Computed values

## B1 NaF, -1% biaxial strain parallel to (001)
HSE06@PBE results
computed E<sub>gap</sub>: 8.83 eV
measured: unstrained NaF (NaCl structure, Fm-3m): band gap 11.6 eV

## alpha-AgSbS<sub>2</sub> in C2/c, no. 15, uniaxial [001] strain of -1.5%
DFT (r2SCAN) results
computed E<sub>gap</sub>: 1.62 eV
measured: unstrained AgSbS2 (miargyrite, C2/c): band gap 1.7 eV

## La2BiAl3O9 in P-3m1
DFT (PBEsol) results
computed E<sub>gap</sub>: 2.92 eV

## RbKAu<sub>2</sub> in Fm-3m, no. 225, under 2 GPa pressure
DFT (PBE) results
computed E<sub>gap</sub>: 0.00 eV

## GeNBr, sheet
DFT (PBEsol) results
computed E<sub>gap</sub>: 1.42 eV

## Ta<sub>2</sub>NbWO<sub>8</sub> in P-1, no. 2
DFT (PBE) results
computed E<sub>gap</sub>: 0.00 eV

## CsRbSnF6 in P-3m1, P-3m1 order with 100% unlike pairs
DFT (PBE) results
computed E<sub>gap</sub>: 5.57 eV

## CuGaW<sub>2</sub>O<sub>8</sub> in P2, no. 3
PBEsol0 results
computed E<sub>gap</sub>: 2.13 eV

## Pb2HfRuO6 in C2/m
LAK results
computed E<sub>gap</sub>: 0.00 eV

## Ca<sub>2</sub>HfSnO<sub>6</sub> in Fm-3m, no. 225, same cell size and shape as Sr<sub>2</sub>HfSnO<sub>6</sub>
PBE0@PBE results
computed E<sub>gap</sub>: 5.63 eV

## MoSSe in P-6m2, no. 187, +4.5% [11-20]/[1-100] shear strain
HSE06@PBE results
computed E<sub>gap</sub>: 1.22 eV
measured: MoSSe (Janus 1H monolayer, P3m1): optical gap 1.75 eV (monolayer, 77 K, photoluminescence)

## SnGeSi<sub>4</sub> in Imm2, no. 44, +1.5% biaxial strain parallel to (001)
GW (G0W0@PBEsol) results
computed E<sub>gap</sub>: 0.54 eV

## AgNaBr<sub>2</sub> in R-3m, no. 166, same cell size and shape as AgNaCl<sub>2</sub>
DFT (PBE) results
computed E<sub>gap</sub>: 2.47 eV

## Li<sub>2</sub>TaNbSe<sub>6</sub> in R3, no. 146
PBEsol0 results
computed E<sub>gap</sub>: 1.44 eV

## Ag<sub>2</sub>TaNbO<sub>6</sub> in R3, no. 146, +3% biaxial strain parallel to (0001)
DFT (PBE) results
computed E<sub>gap</sub>: 1.94 eV

## Sn3Si4C5Ge2 in Cm, at 1.5 GPa
DFT (r2SCAN) results
computed E<sub>gap</sub>: 0.00 eV

## LaY2AlO6 in P3m1
HSEsol results
computed E<sub>gap</sub>: 4.61 eV

## wurtzite GaN in P63mc
AM05 results
computed E<sub>gap</sub>: 1.76 eV
measured: band gap 3.4 eV (wurtzite, at Γ)

## TaHf<sub>3</sub>N<sub>4</sub> in R-3m, no. 166, under 1.5 GPa pressure
DFT (PBEsol) results
computed E<sub>gap</sub>: 0.00 eV

## NiCo<sub>2</sub>Al<sub>2</sub> in P3m1, no. 156
DFT (PBE) results
computed E<sub>gap</sub>: 0.00 eV

## hexagonal CdTe
DFT (PBE) results
computed E<sub>gap</sub>: 0.61 eV
measured: CdTe (P63mc): band gap 1.47 eV (film, UV-Vis absorption)

## KLiH2S2 in P-4m2, at 16 GPa
GW (G0W0@LDA) results
computed E<sub>gap</sub>: 2.93 eV

## MnFe2Ni9 in P4/mmm, +1% biaxial strain in the (001) plane
DFT (r2SCAN) results
computed E<sub>gap</sub>: 0.00 eV

## 2H-GaP
hybrid DFT (HSE06) results
computed E<sub>gap</sub>: 2.11 eV
measured: GaP (P63mc): band gap 2.19 eV (nanostructure, film, 10 K, photoluminescence excitation)